Computed values

Calculations on h-LuMnO3 (space group P63cm, #185) with vdW-DF3-opt2 yield a cell length a of 5.988 Å and a length of lattice vector c of 11.441 Å. Experimentally, it has a = 6.046, c = 11.394 Å (hexagonal YMnO3 type). With vdW-DF2, we obtain for Nb2CAs MAX phase a cell length a of 3.434 Å and a length of lattice vector c of 12.156 Å. As measured, it has a = 3.324 Å (powder, X-ray diffraction). With DFT-r2SCAN, we obtain for Li2Mo2O5(SeO3)2 (space group Pmn21, #31) a cell length a of 8.288 Å, a b of 16.690 Å and a length of lattice vector c of 19.266 Å. Calculations on B2 YIr (space group Pm-3m) with revPBE yield a cell length a of 3.449 Å. In experiments on it, a = 3.4 Å (diffraction). Calculations on Cs4Ge(P2Se6)2 (space group Pca21, #29) with optB86b-vdW yield a cell length a of 14.240 Å, a b of 7.524 Å and a length of lattice vector c of 24.599 Å. In experiments on it, a = 14.327, b = 7.62, c = 24.63 Å (293 K, diffraction, on the paper's own axes). With vdW-DF3-opt2, we obtain for antifluorite K2Se (space group Fm-3m, #225) a cell length a of 7.618 Å. In the lab, it shows a = 7.68 Å (fluorite, X-ray diffraction). Calculations on TlHgCl3 (space group Pnma, #62) with revPBE+D3 (remark: D3 may have made this false) yield a cell length a of 9.373 Å, a b of 4.425 Å and a length of lattice vector c of 14.874 Å. Experimentally, it has a = 9.16, b = 4.355, c = 14.04 Å (powder X-ray diffraction, on the paper's own axes). Calculations on Ba3P3O10Cl (space group Pca21) with DFT (LDA) yield a cell length a of 13.971 Å, a b of 5.461 Å and a length of lattice vector c of 13.951 Å. In experiments on it, a = 14.277, b = 5.597, c = 14.159 Å (293 K, diffraction, on the paper's own axes). Calculations on rock-salt ZrN (space group Fm-3m, #225) with vdW-DF2 yield a cell length a of 4.684 Å. Experiment gives it a = 4.578 Å. With LAK, we obtain for FeV2O4 (space group Fd-3m, #227) a cell length a of 8.476 Å. Experiment gives it a = 8.49 Å (H1_1 (spinel type), diffraction). With HSE06+D3, we obtain for orthorhombic CrB a cell length a of 2.864 Å, a b of 7.771 Å and a length of lattice vector c of 2.900 Å. In the lab, CrB (Cmcm) shows a = 2.972, b = 7.865, c = 2.93 Å (powder, X-ray diffraction, on the paper's own axes). Calculations on TlPbI3 (space group Cmcm) with BEEF-vdW yield a cell length a of 4.762 Å, a b of 15.704 Å and a length of lattice vector c of 12.207 Å. Measurements on TlPbI3 (Cmcm) find a = 4.625, b = 14.885, c = 11.857 Å (diffraction, on the paper's own axes). With r²SCAN+D3, we obtain for Cu3CdTi4O12 (space group Im-3, #204) a cell length a of 7.362 Å. In the lab, it shows a = 7.384 Å (ceramic). With B3LYP, we obtain for wolframite-type InTaO4 a cell length a of 4.868 Å, a b of 5.860 Å, a length of lattice vector c of 5.214 Å and an angle between the a and c axes of 91.31 degrees. When InTaO4 (P2/c) is measured, a = 4.826, b = 5.775, c = 5.155 Å (wolframite, powder XRD, on the paper's own axes). With HSE06+D3, we obtain for CsCl-type PdAl a cell length a of 3.005 Å. As measured, it has a = 3.036 Å (CsCl type, high-temperature phase). With DFT-HSE06, we obtain for MgAgAs-type HfNiSn a cell length a of 6.074 Å. In the lab, it shows a = 6.08 Å (half-Heusler, synchrotron powder XRD). Calculations on LiAlSi2O6 (space group C2/c) with rev-vdW-DF2 yield a cell length a of 9.561 Å, a b of 8.415 Å, a length of lattice vector c of 5.251 Å and an angle between the a and c axes of 110.44 degrees. Measurements on it find a = 9.474, b = 8.39, c = 5.219 Å (powder, 295 K, X-ray diffraction, on the paper's own axes). Calculations on NZP-type RbTi2(PO4)3 with DFT-PBEsol yield a cell length a of 8.363 Å and a length of lattice vector c of 23.584 Å. Measurements on RbTi2(PO4)3 (R-3c) find a = 8.29, c = 23.53 Å (295 K, diffraction). Calculations on CaO with rev-vdW-DF2 yield a cell length a of 4.792 Å. Measurements on it find a = 4.802 Å (NaCl type). With BEEF-vdW, we obtain for SrCd2Sb2 (space group P-3m1, #164) a cell length a of 4.842 Å and a length of lattice vector c of 7.954 Å. As measured, it has a = 4.709, c = 7.822 Å (diffraction). Calculations on BaPd(IO3)4 (space group P1, #1) with r²SCAN+rVV10 yield a cell length a of 5.670 Å, a b of 7.260 Å, a length of lattice vector c of 7.997 Å, a lattice angle α of 105.63 degrees, an angle between the a and c axes of 93.33 degrees and a γ of 112.55 degrees. With DFT (LDA), we obtain for rock-salt KI a cell length a of 6.818 Å. In the lab, it shows a = 7.05 Å (298 K). Calculations on cubic perovskite TlMnCl3 (space group Pm-3m) with PBE+U yield a cell length a of 5.105 Å. In the lab, it shows a = 5.025 Å (X-ray powder photographs). Calculations on Fe2BP3O12 (space group P63/m) with r²SCAN+D4 yield a cell length a of 7.993 Å and a length of lattice vector c of 7.407 Å. As measured, Fe2BP3O12 (P63/m) has a = 8.031, c = 7.409 Å (293 K, diffraction).